formula; space group; system; theory; remark; result; measured
TiW4; C2/m; -2.25% [010] uniaxial strain, lateral dimensions fixed; GGA-PBE; -; "N(E) within ~0.2 eV of EF 0.607 states/eV per atom; strain energy 10.93 meV atom⁻¹; uniaxial stress (tension positive) -9.631 GPa"; -
TiP-type ZrAs; P63/mmc; -; DFT-LDA; -; N(E) within ~0.2 eV of EF 0.303 states/eV per atom; -
Re3Pd5; Pmm2; -; DFT-LDA; -; N(E) within ~0.2 eV of EF 0.783 states/eV per atom; -
thorium disilicide; P6/mmm; -; GGA-PBEsol; -; "N(E) within ~0.2 eV of EF 0.521 states/eV per atom; Fermi-surface average of vF 5.961 10⁵ m/s; arithmetic mean of the Voigt and Reuss shear moduli 52.27 GPa; E_Hill 136.6 GPa; energy per atom referenced to the I41/amd structure -8.42 meV atom⁻¹; Poisson's ratio (Voigt–Reuss–Hill average) 0.306"; -
TlBiS2; P63/mmc; on the lattice of TlInS2; r²SCAN; -; N(E) within ~0.2 eV of EF 0.018 states/eV per atom; -
WMoP3As; Cm; -; GGA-PBEsol; -; N(E) within ~0.2 eV of EF 0.176 states/eV per atom; -
CuCdAsBr; -; sheet, on the lattice of CuZnAsBr; GGA-PBE; -; N(E) within ~0.2 eV of EF 0.238 states/eV per atom; -
beta-Ni3Sb; Fm-3m; -; DFT-LDA; -; "N(E) within ~0.2 eV of EF 0.681 states/eV per atom; Fermi-surface average of vF 5.072 10⁵ m/s"; -
Ge3C; P3m1; -; GFN1-xTB (tight binding); -; "N(E) within ~0.2 eV of EF 0.128 states/eV per atom; arithmetic mean of the Voigt and Reuss shear moduli 31.28 GPa; E_Hill 84.55 GPa; C11 128.6 GPa; C12 82.77 GPa; C13 57.32 GPa"; -
FeNbSe4; P-6m2; -; DFT-LDA; -; "N(E) within ~0.2 eV of EF 0.729 states/eV per atom; electron spin polarization in an energy window around EF -16.57 %; highest spin moment of any atom 1.524 μ_B"; -
InWO3; Pm-3m; uniaxial strain ∥ [001]: -0.75%; GGA-PBEsol; doubtful; N(E) within ~0.2 eV of EF 0.240 states/eV per atom; -
IrCu2; I4/mmm; -; revPBE; -; "N(E) within ~0.2 eV of EF 0.905 states/eV per atom; Fermi-surface average of vF 3.710 10⁵ m/s"; -
V3Se4; C2/m; -; DFT-LDA; -; "N(E) within ~0.2 eV of EF 0.665 states/eV per atom; electron spin polarization in an energy window around EF 3.94 %; highest spin moment of any atom 1.434 μ_B"; -
CoPd3GeSi3; Pm; at 2 GPa; GGA-PBE; -; N(E) within ~0.2 eV of EF 0.295 states/eV per atom; -
NbWS2Se2; -; sheet, -0.75% biaxial strain in its plane; GGA-PBE; -; N(E) within ~0.2 eV of EF 0.663 states/eV per atom; -
RuFe2Co; P4/mmm; -; SCAN; -; "N(E) within ~0.2 eV of EF 0.652 states/eV per atom; Fermi-surface average of vF 3.185 10⁵ m/s; electron spin polarization in an energy window around EF 17.67 %; highest spin moment of any atom 3.080 μ_B"; -
HfTi8; Amm2; biaxially strained by +1% in the (001) plane; GGA-PBEsol; -; "N(E) within ~0.2 eV of EF 0.966 states/eV per atom; strain energy 1.898 meV atom⁻¹; ⟨σ∥⟩ (tension positive) 2.286 GPa"; -
Fe2Pt3PdNi2; Pmm2; -; GGA-PBE; -; "N(E) within ~0.2 eV of EF 0.843 states/eV per atom; electron spin polarization in an energy window around EF -50.97 %; highest spin moment of any atom 3.146 μ_B"; -
MnPtSb; F-43m; -; GGA-PBEsol; -; "N(E) within ~0.2 eV of EF 0.315 states/eV per atom; Fermi-surface average of vF 6.863 10⁵ m/s; electron spin polarization in an energy window around EF 65.15 %; highest spin moment of any atom 3.842 μ_B"; ordered moment = 4.02 μB (for Mn, XMCD sum rules)
ordered Ta0.5Nb0.5C; P4/mmm; -; r²SCAN; -; "N(E) within ~0.2 eV of EF 0.320 states/eV per atom; Fermi-surface average of vF 9.104 10⁵ m/s"; -
In3Ge2; R-3m; -; r²SCAN; -; N(E) within ~0.2 eV of EF 0.467 states/eV per atom; -
TaNbN2; C2/m; +4.5% shear strain between [001] and [010]; GGA-PBE; -; "N(E) within ~0.2 eV of EF 0.362 states/eV per atom; strain energy 10.64 meV atom⁻¹; shear component of the stress tensor 6.893 GPa"; -
Nb6PtPd; P4/mmm; biaxially strained by +0.5% in the (110) plane; GGA-PBE; -; "N(E) within ~0.2 eV of EF 1.037 states/eV per atom; strain energy 0.523 meV atom⁻¹; ⟨σ∥⟩ (tension positive) 1.351 GPa"; -
ordered Hf0.25Ti0.75Si; Pmmm; -; RPBE; doubtful: the k-mesh, or the interpolation on it, may be too coarse; N(E) within ~0.2 eV of EF 0.553 states/eV per atom; -
ordered Sn0.5Ge0.5; F-43m; -; GGA-PBE; -; "N(E) within ~0.2 eV of EF 0.058 states/eV per atom; arithmetic mean of the Voigt and Reuss shear moduli 29.23 GPa; E_Hill 72.26 GPa; C11 73.52 GPa; C12 31.68 GPa; C44 36.57 GPa"; -
Ni3Al4; C2/m; -; r2SCAN+rVV10; -; N(E) within ~0.2 eV of EF 0.486 states/eV per atom; -
Pd2NiGa; Pmm2; -; DFT-LDA; -; "N(E) within ~0.2 eV of EF 0.731 states/eV per atom; Fermi-surface average of vF 2.804 10⁵ m/s"; -
ReSTe; P-6m2; -; GGA-PBEsol; -; "N(E) within ~0.2 eV of EF 0.811 states/eV per atom; electron spin polarization in an energy window around EF 8.26 %; highest spin moment of any atom 0.361 μ_B"; -
ordered Zr0.25Ti0.75Si0.75Ge0.25; Pm; -; GGA-PBEsol; -; N(E) within ~0.2 eV of EF 0.294 states/eV per atom; -
Ag5CuSn2; Pmm2; uniaxial strain ∥ [100]: +0.75%; PW91; -; N(E) within ~0.2 eV of EF 0.266 states/eV per atom; -
LaRh2InSn; I4mm; -; DFT-LDA; -; N(E) within ~0.2 eV of EF 0.575 states/eV per atom; -
Mo2Co; Fm-3m; at 1.5 GPa; GGA-PBE; -; N(E) within ~0.2 eV of EF 1.262 states/eV per atom; -